Task: estimate the DFT (PBEsol) result for potassium auride oxide [Pm-3m].
Answer: Poisson's ratio (Hill average) 0.250, longitudinal speed of sound in a polycrystal 3.123 km/s, transverse speed of sound in a polycrystal 1.802 km/s and elastic Debye temperature 196.1 K

Task: estimate the DFT (r2SCAN) result for AlNbCP [P3m1].
Answer: density of states within about 0.2 eV of the Fermi level 0.337 states/eV per atom, mean Fermi velocity 5.537 10⁵ m/s, Drude plasma energy (mean over directions) 4.319 eV, Drude plasma energy (in the basal plane) 3.721 eV, Drude plasma energy (along c) 5.317 eV and resistivity times mean free path, ρλ (mean over directions) 15.89 10⁻¹⁶ Ω m²

Q: What does PET-OMAD-S (machine-learned potential) give for RbLaS2 [R-3m]?
A: The volume is 29.7 Å³ per atom.
Experiment gives RbLaS2 (R-3m) a volume of 30.54 Å³/atom (293 K, diffraction).

Q: What does DFT (PBE) give for RuAl2 [Fddd]?
A: The volume is 14.1 Å³ per atom.

Q: What does DFT (PBEsol) give for Ga2AlBN4 [P-42m]?
A: The static dielectric constant is 10.4.

Q: What does DFT (r2SCAN) give for Li2PdH2 [I4/mmm]?
A: The volume is 9.8 Å³ per atom.

Q: What does MACE-MPA-0 (machine-learned potential) give for rocksalt niobium(IV) carbide ((001) biaxial strain, ε = +3%)?
A: The energy relative to the unstrained cell is 42.06 meV/atom and the mean in-plane stress, positive in tension is 18.12 GPa.

Task: estimate the DFT (LDA) result for vanadium metal [Im-3m].
Answer: volume 12.5 Å³ per atom
In experiments on it, the volume is 13.88 Å³/atom (diffraction).

Task: estimate the HSE06@PBE result for zincblende boron monoarsenide (uniaxial strain ∥ [110]: -2.25%).
Answer: theoretical smallest direct gap 3.720 eV
Measurements on unstrained BAs (F-43m) find a smallest direct gap of 4.12 eV (298 K, ellipsometry).

Q: What does PET-OMAD-S (machine-learned potential) give for Ag2CuIn [P-6m2]?
A: The elastic constant C44 is 41.49 GPa, the Poisson's ratio (Hill average) is 0.348, the longitudinal speed of sound in a polycrystal is 3.776 km/s, the transverse speed of sound in a polycrystal is 1.825 km/s and the elastic Debye temperature is 237.6 K.

Q: What does DFT (PBEsol) give for half-Heusler lithium zinc nitride (+3% (111) biaxial strain, out-of-plane dimension fixed)?
A: The mean distance to the nearest neighbour is 2.102 Å, the shortest distance from Zn to its first shell of neighbours is 2.105 Å and the longest distance from Zn to its first shell of neighbours is 2.160 Å.

Task: estimate the DFT (PBEsol) result for γ-TiCu (P = 4.5 GPa).
Answer: lattice constant a 3.047 Å, lattice constant c 5.784 Å, density 6.889 g/cm³, mean distance to the nearest neighbour 2.541 Å, shortest distance from Ti to its first shell of neighbours 2.580 Å and longest distance from Ti to its first shell of neighbours 3.096 Å
As measured, TiCu (amorphous) at ambient pressure has a density of 6.25 g/cm³. As measured, TiCu (γ, B11, P4/nmm) at ambient pressure has a = 3.107, c = 5.919 Å.

Task: estimate the DFT (PBEsol) result for zincblende gallium(III) phosphide [F-43m] ((001) biaxial strain, ε = +0.8%).
Answer: hole mass (harmonic mean over directions) 0.200 m_e, shear modulus (Hill average) 52.66 GPa, Young's modulus (Hill average) 130.1 GPa, energy relative to the unstrained cell 0.993 meV/atom and mean in-plane stress, positive in tension 1.035 GPa
Experiment gives unstrained GaP (F-43m) a shear modulus of 56.5 GPa. Experiment gives unstrained GaP (sphalerite, F-43m) a hole mass of 0.67 m_e. Experiment gives unstrained GaP (zincblende, F-43m) a Young's modulus of 142.9 GPa (isotropic polycrystal average).

Q: What does DFT (r2SCAN) give for vacancy-ordered double perovskite cesium hexachlorostannate(IV) ((001) biaxial strain, ε = -0.5%)?
A: The density is 3.487 g/cm³, the mean distance to the nearest neighbour is 2.727 Å, the shortest distance from Cs to its first shell of neighbours is 3.683 Å, the longest distance from Cs to its first shell of neighbours is 3.700 Å and the strain normal to the (001) plane is 0.481 %.

Q: What does DFT (LDA) give for KLiTe [P4/nmm] (P = 1 GPa)?
A: The mean electron effective mass is 0.23 electron masses.

Task: estimate the HSE03 result for antiperovskite Sr3NSb [Pm-3m].
Answer: theoretical smallest direct gap 0.739 eV
Experimentally, it has a band gap of 1.15 eV (powder, diffuse reflectance).

Q: What does Stillinger-Weber (force field) give for zinc-blende CdSe [F-43m]?
A: The volume is 27.7 Å³ per atom.
In experiments on CdSe (P63mc), the volume is 28.05 Å³/atom (diffraction).

Q: What does DFT (PBEsol) give for antiperovskite Ni3CdN?
A: The lattice constant a is 3.797 Å, the density is 9.176 g/cm³, the mean distance to the nearest neighbour is 2.056 Å, the shortest distance from N to its first shell of neighbours is 1.899 Å and the longest distance from N to its first shell of neighbours is 1.899 Å.
As measured, Ni3CdN (Pm-3m) has a = 3.852 Å (powder).

Task: estimate the DFT (PBEsol) result for hexagonal InGaO3 [P63/mmc].
Answer: theoretical band gap 1.49 eV
When InGaO3 (β-Ga2O3 type, C2/m) is measured, the band gap is 3.3 eV (approximate).

Task: estimate the revPBE result for diamond-cubic germanium (P = 6 GPa).
Answer: theoretical smallest direct gap 0.786 eV

Q: What does DFT (PBEsol) give for rocksalt yttrium monosulphide (uniaxial strain ∥ [110]: +1%)?
A: The theoretical band gap is 0.00 eV.
As measured, unstrained YS (Fm-3m) has a band gap of 0 eV (a metal, no gap).

Task: estimate the SevenNet-l3i5 (machine-learned potential) result for Nb2CN [P-6m2].
Answer: formation energy -0.76 eV per atom

Task: estimate the DFT (r2SCAN) result for ZrScCo4Si4 [Cmmm] (remark: doubtful: it includes the strain energy of another functional's geometry).
Answer: energy of mixing from ScCo2Si2 and ZrCo2Si2 in the I4/mmm structure 2.269 meV/atom

Q: What does PET-OMAD-S (machine-learned potential) give for MgHgSeTe [R3m] (remark: without LO-TO splitting)?
A: The highest zone-center phonon frequency is 243 cm⁻¹.